Calculated properties

- Co2 Cu3 Ni1 Ru1 [Fmm2]: MACE-MPA-0 (machine-learned potential) cell volume per atom 11.9 A^3/atom
- Cd2Si2PAs3 [C2]: PET-MAD-S 1.6+D3(BJ) (machine-learned potential) cell volume per atom 22.8 A^3/atom
- ordered Ba₁.₅Sr₀.₅SnTe₃ [P1]: PET-MAD-S 1.6 (machine-learned potential) (remark: doubtful: the cells may differ in a second way, such as a distortion that only some of them made, so their differences needn't come from the stated change) cell volume per atom 39.8 A^3/atom
- Sc2 Te3 [R3̄]: SevenNet-l3i5 (machine-learned potential) cell volume per atom 30.5 A^3/atom; vs lab value: Sc2 Te3 (Fddd): volume 29.41 Å³/atom (298 K, diffraction)